crystal	space group	system	functional	remark	result	experiment
Mn1 P2 Zn2	#164	H interstitial	r²SCAN	may include the filling of a band	interstitial hydrogen binding energy -1.16 eV	-
Ce1 O4 Th1 (111)	#141	-	r²SCAN	-	E_surf 1.07 J m⁻²	-
Be1 Li1 N4 P1 Sn1	#82	H interstitial	r²SCAN	-	interstitial hydrogen binding energy -2.13 eV; relaxation volume of one H interstitial 8.0 Å3; change in the cell's net magnetic moment due to a single hydrogen interstitial 1 Bohr magnetons	-
F12 Hg1 Li2 Sn2	#148	-	r2SCAN+rVV10	-	ΔHf -2.70 eV atom⁻¹	-
K1 N2 Nb1	#61	-	r²SCAN	-	mean atomic volume 18.2 Å³/atom	-
Nd1 O1 Sb1 Zn1	#129	-	the study of doping limits (r2SCAN, against HSE06's band edges)	-	p-type doping limit above the VBM -0.98 eV; CBM energy minus n-type Fermi-level pinning energy 0.32 eV	-
Ga2 Ni5 O8	#71	-	HSE	-	ΔHf -1.58 eV atom⁻¹	-
ordered AgIn0.5Ga0.5O2	#164	-	HSE	-	theoretical Eg 1.76 eV	-
Ge4 O12 Pb1 Ti1 (10-12)	#162	-	HSE06, as a correction to r2SCAN+rVV10	-	IP_HSE06 8.93 eV; depth of the HSE06 conduction band edge below the vacuum level at the most stable surface 6.06 eV	-
vanadyl arsenate (VO(AsO4))	#14	(001) face	r2SCAN+rVV10	-	ionization energy 8.83 eV	-
Sc25 Te36	#12	-	r2SCAN+rVV10	-	crystal density 5.31 g/cm3; energy above the convex hull of competing phases 35 meV per atom; E_coh 4.62 eV atom⁻¹; electronic density of states at the Fermi level N(EF) 0.17 per eV per atom	-
Au1 In1 Pa1	#216	-	r²SCAN	-	G-modulus 38 GPa; E-modulus 102 GPa	-
K1 Pt2 Zn4	#123	-	r²SCAN	-	net magnetic moment μ 0.00 μ_B/atom	-
Y1 Zn1	#63	-	r²SCAN	-	mean atomic volume 23.4 Å³/atom	Y1 Zn1 (Pm-3m): volume 22.56 Å³/atom (diffraction)
HfMnSi	Pnma	-	r²SCAN	-	crystal density 9.26 g/cm3; energy above the convex hull of competing phases -89 meV per atom; E_coh 5.48 eV atom⁻¹; electronic density of states at the Fermi level N(EF) 0.24 per eV per atom	-
Cl3 Na1 Ni1 Sr2	#123	-	r2SCAN+rVV10	-	net magnetic moment μ 0.00 μ_B/atom	-
CdBe31Te32	P-43m	-	HSE	-	mean atomic volume 22.7 Å³/atom	-
tellurium trioxide (TeO3)	#166	-	r²SCAN	-	net magnetic moment μ 0.00 μ_B/atom	-
Al5Si4C4N5	P3m1	-	HSE	-	theoretical lowest direct bandgap 2.75 eV	-
Ac3SbAsN	Pnma	-	r2SCAN+rVV10	-	B0 42 GPa	-
Be4 Ga2 Ge2 Si3 Th5	#187	-	r²SCAN	-	mean atomic volume 20.1 Å³/atom	-
zinc-blende GaSb	F-43m	-	r2SCAN+rVV10	-	mean atomic volume 28.4 Å³/atom	-
Tl2Se3	R-3m	(20-25) surface	r2SCAN+rVV10	perhaps lowered by a distortion	E_surf 0.35 J m⁻²	-
Bi2 In13 Se21	#148	-	r²SCAN	-	ΔHf -0.61 eV atom⁻¹	-
ordered Hf0.5Ti0.5Se1.5S0.5	#6	-	HSE	-	net magnetic moment μ 0.00 μ_B/atom	-
Ca2 Hf3 O8 (10-2)	#2	-	r²SCAN	-	H2 adsorption energy ΔE_ads in the molecular state from r2SCAN -0.14 eV	-
Cu1 Mg1 Ni1	#74	-	the RPA on formation and cohesion (on r2SCAN's orbitals)	-	RPA energy of formation ΔEf -0.15 eV atom⁻¹; cohesive energy E_coh from ACFDT-RPA 3.11 eV atom⁻¹	-
ScInO3	R3c	-	G0W0 with spin-orbit coupling	-	theoretical Eg 4.80 eV	-
CsPb26HSe26	Fm-3m	(100) surface	r²SCAN	-	ionization energy 4.75 eV	-
ScNi3	P-4m2	(210) surface	r²SCAN	-	E_surf 2.16 J m⁻²	-
Rh5In4Al	C2/m	(010) surface	r2SCAN+rVV10	-	E_surf 1.67 J m⁻²	-
Mo3 Sc1	#129	-	r²SCAN	-	G-modulus 81 GPa; E-modulus 204 GPa	-